Simulation summary

1. I2 O1 Se1 (space group No. 59): rev-vdW-DF2 ρ 4.855 g/cm^3, average nearest-neighbor distance 2.293 Å, length of lattice vector a 4.067 Å, b lattice parameter 13.42 Å, length of lattice vector c 4.373 Å, mean distance between the Se site and its first-shell neighbors 1.645 Å
2. K2NiF4-type Ba$_{2}$ZrO$_{4}$: r2SCAN E$_{f}$ -3.43 eV atom⁻¹
3. O5 Si1 Y2 (space group No. 62): MACE-MPA-0 (machine-learned potential) E$_{f}$ -3.44 eV atom⁻¹; vs measured: O5 Si1 Y2 (C2/c): formation enthalpy -2868 kJ/mol (high-temperature drop solution calorimetry)
4. Ge4Se3Te (space group Pm), -1.6% uniaxial strain along [010]: r²SCAN+rVV10 length of lattice vector a 4.657 Å, b lattice parameter 3.827 Å, length of lattice vector c 11.14 Å, ρ 5.479 g/cm^3, average nearest-neighbor distance 2.574 Å, min. Se–1NN distance 2.542 Å
5. Br1 Cs1 Fe1 I2 (space group No. 12), 120° magnetic spiral: PBEsol+U net spin moment 0.00 μB/atom
6. MgHgZn2Te4 (space group Amm2), -2% biaxial strain in the (010) plane: CHGNet 0.3.0+D3(BJ) (machine-learned potential) cell volume per atom 30.7 Å³ per atom
7. Sn2HfSSe5 (space group P3m1): LAK (remark: doubtful: it includes the strain energy of another functional's geometry) E$_{f}$ -0.76 eV atom⁻¹
8. Ga2GeTe (space group Fdd2), I-4 order: PBEsol ΔE relative to the I$\bar{4}$2d configuration 0.001 meV/atom
9. Cu16 Rh4 Ta3 Ti1 (space group No. 215), under 8 GPa: r2SCAN cell volume per atom 12.1 Å³ per atom
10. As4 In6 N1 P1 (space group No. 6): MACE-MPA-0 (machine-learned potential) Debye temperature derived from elastic moduli 233.3 K
11. Al5P2AsSb2 (space group Cc): HSE06 ΔE relative to the Imm2 configuration -3.783 meV/atom
12. Al2 Ge1 Mg1 O6 (space group No. 146): SevenNet-l3i5 (machine-learned potential) lowest optical phonon frequency at Γ (imaginary shown as negative) 230.8 cm^-1
13. Ge1 Se3 Sn3 Te1 (space group No. 38): MS-PBEl (remark: doubtful: it includes the strain energy of another functional's geometry) E$_{f}$ -0.26 eV atom⁻¹
14. Ni2AgCuAl6 (space group P3m1), +1.5% shear strain between [0001] and [11-20]: r2SCAN average nearest-neighbor distance 2.410 Å, min. Cu–1NN distance 2.435 Å, distance from Cu to its farthest first-shell neighbor 2.892 Å
15. MnFe2Si3 (space group Cmmm): PET-OMat-S (machine-learned potential) E$_{f}$ -0.31 eV atom⁻¹
16. Ge1 Sb1 (space group No. 160): rVV10 bulk modulus B 32 GPa